Simulation summary

Formula & Symmetry & Case & Theory & Average volume per atom [Å³ per atom] & expt. \\
\hline
NaLi₂CuTiSe₄ & P4̄2m & -2% isotropic strain within the (001) plane & PET-MAD-S 1.6 (machine-learned potential) & 24.0 & - \\
Co₄HfTiGe₄ & Cmmm & - & DFT (r2SCAN) & 14.0 & - \\
TiTaAl₂ & C2/m & -1.5% strain applied along the [010] axis & DFT (r2SCAN) & 16.2 & - \\
ZnS & P3m1 & -1.2% isotropic strain within the (0001) plane & PET-OMat-S (machine-learned potential) & 19.9 & unstrained ZnS (P63mc): volume = 19.81 Å³/atom (diffraction) \\